DFT results

With optB88-vdW, we obtain for 3C-SiC [F-43m] a G_iso of 190 GPa, a Young's modulus (isotropic average) of 438 GPa, a Poisson coefficient ν in the isotropic approximation of 0.154, a C11 of 386 GPa, a C12 of 123 GPa and a C13 of 123 GPa. Experimentally, it has a shear modulus of 186 GPa (β), a Young's modulus of 466 GPa (β (cubic), bulk value), a Poisson's ratio of 0.181 (cubic, polycrystal, 293 K), a C11 of 395 GPa and a C12 of 142 GPa (zinc blende (3C, beta), quoted earlier experiment).

With hybrid DFT (HSE06), we obtain for Bi4Ge3O12 [I-43d] a C33 of 109 GPa, a C44 of 43.1 GPa and a C66 of 43.1 GPa. Experiment gives it a C44 of 43.6 GPa (single crystal, 298 K).

Calculations on GdPt [Pnma] with rVV10 yield a magnetic moment of 3.6 μB/atom. In the lab, it shows a saturation moment per atom of 3.35 μB (polycrystal, 4.2 K, spontaneous magnetization).

With PBE0, we obtain for LHO pyrochlore an E_f of -3.7 eV per atom.